* tetragonal Pb$_2$ZnH$_6$ (I4/mmm, #139): DFT (PBEsol) (remark: without LO-TO splitting) ω$_{max}$(Γ) 1309 1/cm
* monoclinic AuNi$_2$SbO$_4$ (P2/m, #10): MACE-MPA-0 (machine-learned potential) (remark: without LO-TO splitting) ω$_{max}$(Γ) 437 1/cm
* orthorhombic SiGe (Ama2, #40), [100] axis strained uniaxially by +0.8%: GFN1-xTB (tight binding) (remark: without LO-TO splitting) ω$_{max}$(Γ) 424 1/cm [measured: Si0.5Ge0.5 (diamond-type random alloy, Fd-3m): highest zone-centre phonon 490 cm⁻¹ (film, 300 K, Raman scattering)]
* rhombohedral CoNi$_2$TeO$_6$ (R3, #146): MACE-MPA-0 (machine-learned potential) (remark: without LO-TO splitting) ω$_{max}$(Γ) 655 1/cm